When orthorhombic In₂B₃As₂Sb₃ in Imm2, orthorhombic is calculated with HSE, the volume is 22 Å³ per atom.
When tetragonal Ti₂MoCu in P4/mmm, tetragonal is calculated with r²SCAN, the volume is 15 Å³ per atom.
We ran WC on tetragonal Y₃Au₂In in P4/mmm, tetragonal (biaxially strained by -1% in the (100) plane) and found that its volume is 23 Å³ per atom.
When VMo2CrO6 in R3 (at 8 GPa) is calculated with rMS-RPBEl, the volume is 10 Å³ per atom.
We ran GGA-PBEsol on Rb2MoI4Br2 in I4/mmm and found that its volume is 36 Å³ per atom.
When triclinic PbB₂ZrS₃O₃ in P1, triclinic is calculated with r2SCAN+rVV10, the volume is 17 Å³ per atom.
We ran PET-OMAD-S (machine-learned potential) on orthorhombic RuAl₇ in Cmmm, orthorhombic and found that its volume is 15 Å³ per atom.
When trigonal BaSrPd₂Zn₂ in P3̄m1, trigonal is calculated with WC, the volume is 24 Å³ per atom.
We ran r2SCAN+D3(BJ)-ATM on orthorhombic In₂Ga₂AlP₅ in Imm2, orthorhombic and found that its volume is 22 Å³ per atom.
We ran HSE on rhombohedral Hg₄Se₃Te in R3m, rhombohedral (biaxially strained by -2.4% in the (112̄0) plane) and found that its volume is 30 Å³ per atom.
We ran PET-OMat-S (machine-learned potential) on hexagonal Lu in P6₃/mmc, hexagonal (biaxially strained by +3% in the (112̄0) plane) and found that its volume is 31 Å³ per atom. When unstrained Lu (P63/mmc) is measured, the volume is 29.50 Å³/atom (diffraction).
We ran PET-OMat-S (machine-learned potential) on tetragonal HfNiAl₅ in P4/mmm, tetragonal and found that its volume is 16 Å³ per atom.
We ran HSE on Ge2BiSbSe5 in Cm (+0.5% uniaxial strain along [100]) and found that its volume is 28 Å³ per atom.
We ran GGA-PBEsol on trigonal Na₂FeO₂ in P3̄m1, trigonal (remark: not the ground state) and found that its volume is 14 Å³ per atom.
When antiperovskite Sc₃InN in Pm3̄m, cubic is calculated with GGA-PBEsol, the volume is 17 Å³ per atom. In experiments on Sc3InN (Pm-3m), the volume is 17.60 Å³/atom (diffraction).
We ran r2SCAN+rVV10 on AgTlTe in Pnma and found that its volume is 28 Å³ per atom. Measurements on it find a volume of 27.44 Å³/atom (diffraction).
We ran SevenNet-0 (machine-learned potential) on hexagonal TiPtAl in P6₃/mmc, hexagonal and found that its volume is 15 Å³ per atom.
We ran SevenNet-0 (machine-learned potential) on B19 WIr in Pmma (-0.75% biaxial strain in the (010) plane) and found that its volume is 15 Å³ per atom. When unstrained WIr (Pmma) is measured, the volume is 14.78 Å³/atom (diffraction).
We ran PET-OMat-S (machine-learned potential) on Pb7Sn3 in C2/m and found that its volume is 31 Å³ per atom.
When tetragonal RhPt₃ in P4/mmm, tetragonal is calculated with AM05, the volume is 15 Å³ per atom.
We ran GGA-PBEsol on Hg4CdSe2Te3 in Imm2 and found that its volume is 32 Å³ per atom.
When trigonal In₂Al₂AsSb₃ in P3m1, trigonal is calculated with r²SCAN, the volume is 31 Å³ per atom.
We ran GGA-PBEsol on trigonal SrMgAu₂Ga₂ in P3̄m1, trigonal and found that its volume is 21 Å³ per atom.
We ran GFN1-xTB (tight binding) on Al5As2P3 in R3m (-0.75% biaxial strain in the (0001) plane) and found that its volume is 21 Å³ per atom.
When rhombohedral Li₄HgN₂ in R3̄m, rhombohedral is calculated with AM05, the volume is 11 Å³ per atom.
We ran r2SCAN-L on orthorhombic Au₂HgGeS₂Te₂ in Fmm2, orthorhombic and found that its volume is 28 Å³ per atom.
When tetragonal ZrScFePd in I4/mmm, tetragonal is calculated with GGA-PBEsol, the volume is 16 Å³ per atom.
When cubic Cd₄Te₃Se in P4̄3m, cubic is calculated with PET-OMAD-S (machine-learned potential), the volume is 33 Å³ per atom.
When Sr2CaSbCl3 in P4/mmm is calculated with PET-OMAD-S (machine-learned potential), the volume is 33 Å³ per atom.
We ran r²SCAN on In3Al2P4Sb in R3m (+1.5% biaxial strain in the (0001) plane) and found that its volume is 26 Å³ per atom.
We ran HSE on tetragonal LaRuGe in P4/nmm, tetragonal and found that its volume is 22 Å³ per atom.
We ran GGA-PBEsol on BiAsO4 in I41/a (-1% biaxial strain in the (110) plane) and found that its volume is 12 Å³ per atom. Measurements on unstrained BiAsO4 (I41/a) find a volume of 12.58 Å³/atom (diffraction).